Ga3V3N8 [P-6], +1.6% uniaxial strain along [11-20], other dimensions held | PBEsol (remark: doubtful: the gap is so narrow that the bands may be crossed or inverted) | calculated smallest direct gap 0.622 eV
orthorhombic TaSi2C3 [Imm2] | LDA (remark: doubtful: it includes the strain energy of another functional's geometry) | energy of formation 0.11 eV/atom
tetragonal ferrous oxide [I-4m2] | LDA | volume 10.2 Å³/atom; vs experiment: FeO (R-3m): volume = 10.07 Å³/atom (8 K, diffraction)
tetragonal hafnium titanate [P-4m2] | SevenNet-l3i5 (machine-learned potential) | energy of formation -3.16 eV/atom; vs experiment: HfTiO4 (orthorhombic alpha-PbO2 type, disordered, Pbcn): formation enthalpy = -2034 kJ/mol (powder, 298 K, oxide-melt solution calorimetry with tabulated oxide enthalpies)
NbW3Se8, sheet, on the lattice of NbW3S8 | PBEsol | mean distance to the nearest neighbour 2.517 Å | height between the outermost atoms 3.503 Å | mean distance from the Se site to its 3 nearest neighbours 2.523 Å
magnesia, freestanding sheet | MS2 | ionization energy 5.03 eV
orthorhombic KAgPdBr4 [Pmmm] | r2SCAN+SOC (remark: without LO-TO splitting) | top optical phonon 254 cm-1
orthorhombic SnSi2CGe2 [Imm2], +3.6% biaxial strain in the (100) plane | MACE-MPA-0 (machine-learned potential) | energy relative to the unstrained cell 19.68 meV/atom | mean in-plane stress, positive in tension 4.285 GPa
monoclinic Sc2In3AlN6 [Pm] | SevenNet-l3i5 (machine-learned potential) (remark: without LO-TO splitting) | top optical phonon 628 cm-1
hexagonal Ta2NbN3 [P-6], -1.5% biaxial strain in the (10-10) plane | PBE | energy relative to the unstrained cell 10.10 meV/atom | mean in-plane stress, positive in tension -9.332 GPa
orthorhombic CdZnSSe [Pmm2], +0.8% uniaxial strain along [001] | PBE (remark: doubtful) | mean electronic relative permittivity 6.977 | long-wavelength refractive index (mean over directions) 2.642
orthorhombic NbAlB4 [Pmmm], +2.4% biaxial strain in the (100) plane, other dimensions held | PBE+SOC | density of states within about 0.2 eV of the Fermi level 0.234 states/eV per atom
white tin (tin) | PBEsol | density of states within about 0.2 eV of the Fermi level 0.471 states/eV per atom | mean Fermi velocity 12.84 10⁵ m/s | elastic constant C11 63.73 GPa | elastic constant C12 73.65 GPa | elastic constant C13 33.58 GPa | elastic constant C33 96.40 GPa; vs experiment: C11 = 73.2 GPa, C12 = 61.7 GPa (tetragonal, single crystal, 288 K, adiabatic), C13 = 35.78 GPa (β-Sn (white), 300 K), C33 = 87 GPa (tetragonal, single crystal, 293 K)
InAlO3 [R3m] | vdW-DF | hole mass (harmonic mean over directions) 2.574 m_e
rhombohedral Ti2HfTa2Si5 [R3m] | PET-OMAD-S (machine-learned potential) | elastic constant C44 97.69 GPa
monoclinic Co2NiSn2S2 [C2/m] | MACE-MPA-0 (machine-learned potential) | shear modulus (Hill average) 53.61 GPa | Young's modulus (Hill average) 136.0 GPa
VN [P63/mmc], -3% biaxial strain in the (0001) plane, other dimensions held | PBEsol | lowest optical phonon at the zone centre (negative if imaginary) 320.5 cm⁻¹
trigonal Ga3Al3As5P [P3m1] | PBEsol | volume 22.7 Å³/atom
TiSiC2 [R3m] | revTPSS (remark: doubtful) | mean electron mass 0.82 m_e
hexagonal H4AsF [P6_3mc] | PBE (remark: doubtful) | lattice constant a 6.202 Å | lattice constant c 9.940 Å
trigonal GaIn3N4 [P3m1] | HSE06 | calculated band gap 1.00 eV
trigonal HfSi3C4 [P3m1], on the lattice of TiSi3C4 | PBE | mean distance to the nearest neighbour 1.892 Å | mean distance from the Hf site to its 4 nearest neighbours 2.082 Å
orthorhombic MoWO5 [Pmma] | PBE | energy of formation -1.96 eV/atom
tetragonal barium tetrafluorostannate [P4/nmm], on the lattice of PbSnF4 | r2SCAN | calculated smallest direct gap 3.769 eV